Simulation summary

We ran r²SCAN on HfMoN (I-4m2, no. 119) and found that its density ρ is 11.96 g/cm3, its mean distance to the closest neighbouring atom is 2.164 Å, its lattice constant a is 4.417 Å, its cell parameter along the c axis is 8.213 Å and its mean bond length between the Hf site and its 3 nearest neighbours is 2.200 Å.

Experiment gives NaPt2 (Fd-3m) a = 7.48 Å (C15 Cu2Mg type). We ran GGA-PBE on cubic Laves phase NaPt2 and found that its density ρ is 12.62 g/cm3, its mean distance to the closest neighbouring atom is 2.833 Å, its lattice constant a is 7.576 Å and its mean bond length between the Na site and its 16 nearest neighbours is 3.176 Å.

We ran PBE+U on AgBiVO4 (P4_322, no. 95) and found that its average volume per atom is 14.9 Å³ per atom.

When tetragonal SiS2 is calculated with rev-vdW-DF2, the hole effective mass m_h* harmonically averaged over directions is 1.042 m0.

Experimentally, GaN (P63mc) has a bulk modulus of 210 GPa (isotropic average of measured elastic constants). We ran PET-MAD-S 1.6 (machine-learned potential) on wurtzite GaN and found that its K_0 is 189 GPa.

We ran LDA on TiBr2 (Fm-3m, no. 225) and found that its net magnetic moment μ is 0.67 μ_B/atom.

When ordered Sr5Ge1.5Si1.5 (F222, no. 22) (-1.5% biaxial strain in the (100) plane) is calculated with GGA-PBEsol, the strain energy is 3.591 meV/atom and the avg. in-plane stress (+ = tension) is -1.195 GPa.

We ran TPSS on B2 MgAg (+3% biaxial strain in the (001) plane, other dimensions held) and found that its density of states N(E) averaged over approximately E_F ± 0.2 eV is 0.288 states/eV per atom, its ⟨v_F⟩ is 12.47 10⁵ m/s, its strain energy is 13.66 meV/atom and its avg. in-plane stress (+ = tension) is 3.820 GPa.

When a sheet of SnSe2 (-1.5% biaxial strain in its plane) is calculated with MACE-MPA-0 (machine-learned potential) (remark: without LO-TO splitting), the highest-frequency Γ mode without LO–TO splitting is 228 cm-1.

We ran HSE06@PBE on HfSiC2 (Cm, no. 8) and found that its theoretical energy gap is 1.50 eV.

Measurements on Si0.5Ge0.5 (alloy, amorphous) find an optical gap of 1.45 eV (film, hydrogenated a-Si,Ge:H, about 50 at.% Ge, glow discharge, Tauc plot). When ordered Si0.5Ge0.5 (P2_1/m, no. 11) (-1% biaxial strain in the (001) plane) is calculated with GFN1-xTB (tight binding), the theoretical energy gap is 0.28 eV.

We ran PET-OMat-S (machine-learned potential) on MgO2 (I4_1/amd, no. 141) and found that its average volume per atom is 13.0 Å³ per atom.

Experimentally, GaAs (F-43m) has a volume of 22.59 Å³/atom (diffraction). When 2H-GaAs is calculated with LDA, the average volume per atom is 22.4 Å³ per atom.

We ran GGA-PBEsol on MgGeN2 (P3m1, no. 156) and found that its elastic stiffness coefficient c33 is 279.3 GPa, its elastic stiffness coefficient c44 is 54.96 GPa, its Poisson's ratio (Hill) is 0.280, its polycrystalline longitudinal sound velocity is 7.357 km/s, its shear sound speed (polycrystalline) is 4.067 km/s and its Debye temperature (elastic) is 589.8 K.

When ordered Sc0.6Ga0.4N (I4/mmm, no. 139) (+2.4% biaxial strain in the (001) plane) is calculated with GGA-PBE, the strain energy is 12.05 meV/atom and the avg. in-plane stress (+ = tension) is 6.926 GPa.

When ordered ScIn0.5Ga0.5Se3 (R3, no. 146) (+1% biaxial strain in the (0001) plane) is calculated with GGA-PBEsol, the average volume per atom is 23.8 Å³ per atom.

In the lab, Cd0.2Zn0.8S (alloy, F-43m) shows a band gap of 3.25 eV (film, 190 nm, optical absorption). We ran GGA-PBEsol on ordered Cd0.2Zn0.8S (P3m1, no. 156) and found that its theoretical energy gap is 1.41 eV.

Experiment gives Er (P63/mmc) a saturation moment per atom of 9.1 μB (0 K). When face-centered cubic Er is calculated with GGA-PBEsol (remark: not the ground state), the net magnetic moment μ is 2.21 μ_B/atom.

When a sheet of NbCoTe2 (+1% biaxial strain in its plane) is calculated with GGA-PBE, the electron work function is 4.38 eV.

Experiment gives unstrained TiO2 (P42/mnm) a volume of 10.41 Å³/atom (diffraction). We ran r²SCAN on rutile TiO2 (P42/mnm) (+1.5% biaxial strain in the (001) plane) and found that its average volume per atom is 10.6 Å³ per atom.

We ran GGA-PBEsol on ThRh2Si2 (I4/mmm, no. 139) (+2.4% biaxial strain in the (100) plane, other dimensions held) and found that its density of states N(E) averaged over approximately E_F ± 0.2 eV is 0.556 states/eV per atom, its strain energy is 23.37 meV/atom and its avg. in-plane stress (+ = tension) is 8.713 GPa.

When ordered AlP0.6As0.4 (I-4m2, no. 119) is calculated with GGA-PBE, the theoretical minimum direct band gap is 1.608 eV.

When unstrained BN (F-43m) is measured, the volume is 5.91 Å³/atom (diffraction). When w-BN (-0.75% biaxial strain in the (0001) plane) is calculated with GGA-PBE, the average volume per atom is 5.9 Å³ per atom.

We ran LDA on ordered ScTa0.5Nb0.5N2 (P3m1, no. 156) (at 7.5 GPa) and found that its density of states N(E) averaged over approximately E_F ± 0.4 eV is 0.120 states/eV per atom.

We ran GGA-PBE on PbSc2HfO6 (P4/mmm, no. 123) (remark: doubtful) and found that its hole effective mass m_h* harmonically averaged over directions is 1.356 m0.

We ran GGA-PBE on pyrochlore Lu2Zr2O7 and found that its formation energy is -3.48 eV/atom.

When In3P2Sb (P3m1, no. 156) (+1% biaxial strain in the (0001) plane) is calculated with PET-OMAD-S (machine-learned potential), the strain energy is 1.799 meV/atom and the avg. in-plane stress (+ = tension) is 1.005 GPa.

We ran GFN1-xTB (tight binding) on ordered Sn0.1Si0.4Ge0.5 (R3m, no. 160) (+2% biaxial strain in the (0001) plane, other dimensions held) and found that its theoretical energy gap is 0.23 eV.

We ran GGA-PBE on ordered Sn0.5Ge2.5N4 (F-43m, no. 216) (-1.6% uniaxial strain along [001]) and found that its average volume per atom is 10.8 Å³ per atom.

We ran GGA-PBEsol on BaMnPBi (I-4m2, no. 119) (on the lattice of BaMnPSb) and found that its mean distance to the closest neighbouring atom is 2.769 Å and its mean bond length between the Bi site and its 4 nearest neighbours is 2.985 Å.

In experiments on WO2 (P21/c), the formation enthalpy is -589.6 kJ/mol (298 K, Kubaschewski thermochemical tables). When rutile WO2 (P4_2/mnm, no. 136) is calculated with GGA-PBEsol, the formation energy is -1.96 eV/atom.

Experiment gives MnFe2O4 (Fd-3m) a formation enthalpy of -293.5 kcal/mol (spinel, 298 K, galvanic cell EMF). We ran GGA-PBEsol on MnFe2O4 (Fd-3m, no. 227) and found that its formation energy is -1.33 eV/atom.